When delafossite copper scandium oxide (space group R-3m) is calculated with r2SCAN, the volume is 12.7 Å³ per atom. As measured, it has a volume of 12.75 Å³/atom (diffraction).
We ran r²SCAN+rVV10 on Sn3SbAs2 (space group P-3m1) and found that its volume is 25.1 Å³ per atom.
When Cs2In2O3 (space group Pnc2) is calculated with r²SCAN+rVV10, the volume is 21.9 Å³ per atom.
We ran r2SCAN on CsLa<sub>2</sub>ZnTe<sub>4</sub>I (space group I4/mcm) and found that its volume is 35.9 Å³ per atom.
When CaSc<sub>4</sub>Rh<sub>5</sub> (space group P4/mmm) is calculated with r2SCAN, the volume is 17.1 Å³ per atom.
We ran r²SCANh on BaTaNbO<sub>6</sub> (space group P-1) and found that its volume is 15.6 Å³ per atom.
We ran r2SCAN on ScCu3Al2 (space group P-3m1) and found that its volume is 14.4 Å³ per atom.
We ran r2SCAN on ScSnS3 (space group R-3) and found that its volume is 24.8 Å³ per atom.
We ran r²SCAN+U on BiCuO<sub>2</sub> (space group C2/c) and found that its volume is 17.1 Å³ per atom.
We ran r2SCAN on LiAlSi2O6 (space group C2/c) and found that its volume is 9.7 Å³ per atom. Measurements on it find a volume of 9.73 Å³/atom (297 K, diffraction).
We ran r2SCAN on Ge3O3N2 (space group Cmc21) and found that its volume is 13.8 Å³ per atom.
We ran HSE06 on ZnSnTe<sub>2</sub> (space group R3m) and found that its volume is 32.4 Å³ per atom.
We ran r²SCAN+U on InV<sub>3</sub>O<sub>8</sub> (space group P1) and found that its volume is 12.4 Å³ per atom.
When Li<sub>2</sub>Zr<sub>3</sub>Pt<sub>2</sub>AuIn<sub>3</sub> (space group I-4m2) is calculated with HSEsol, the volume is 18.1 Å³ per atom.
We ran r2SCAN on MgZn<sub>2</sub>Se<sub>2</sub>S (space group P3m1) and found that its volume is 22.8 Å³ per atom.
We ran r²SCAN+rVV10 on NaAgGaAlO4 (space group P2/m) and found that its volume is 10.6 Å³ per atom.
When TbNiSi<sub>2</sub> (space group Cmcm) is calculated with r2SCAN, the volume is 16.2 Å³ per atom. As measured, it has a volume of 16.24 Å³/atom (diffraction).
We ran r²SCAN+rVV10 on In3PO4 (space group P63) and found that its volume is 17.2 Å³ per atom.
We ran HSE06+D3 on BHS (space group P6<sub>3</sub>mc) and found that its volume is 12.1 Å³ per atom.
We ran HSE06 on CuAu2O4 (space group I41/a) and found that its volume is 15.6 Å³ per atom.
We ran r2SCAN on YTh<sub>2</sub>N<sub>3</sub> (space group P-3m1) and found that its volume is 16.4 Å³ per atom.
We ran HSE06 on Li<sub>6</sub>Zn<sub>3</sub>Ge<sub>3</sub>O<sub>4</sub>N<sub>4</sub>F<sub>4</sub> (space group I-4) and found that its volume is 10.8 Å³ per atom.
We ran r2SCAN on potassium magnesium phosphate (space group P2<sub>1</sub>) and found that its volume is 14.5 Å³ per atom.
When CoRh<sub>3</sub>O<sub>6</sub> (space group R3) is calculated with r2SCAN, the volume is 10.0 Å³ per atom.
We ran r2SCAN on LuVSe<sub>2</sub> (space group R-3m) and found that its volume is 20.4 Å³ per atom.
When CoBe8Ga (space group R3m) is calculated with PBEsol, the volume is 8.6 Å³ per atom.
When MgAl<sub>2</sub>SiP<sub>4</sub> (space group I-4) is calculated with r2SCAN, the volume is 20.6 Å³ per atom.
When KBa<sub>2</sub>HfTe<sub>5</sub> (space group Cmcm) is calculated with r²SCAN+rVV10, the volume is 34.0 Å³ per atom.
We ran r2SCAN on ScCo<sub>2</sub>In (space group Pmma) and found that its volume is 16.6 Å³ per atom.
When Os<sub>3</sub>AgB<sub>2</sub> (space group P-6m2) is calculated with r²SCAN+rVV10, the volume is 12.1 Å³ per atom.
We ran r2SCAN on Ba<sub>3</sub>GaN<sub>3</sub> (space group P6<sub>3</sub>/m) and found that its volume is 22.9 Å³ per atom.
When LiLaYAuO<sub>6</sub> (space group P2<sub>1</sub>) is calculated with r2SCAN, the volume is 12.1 Å³ per atom.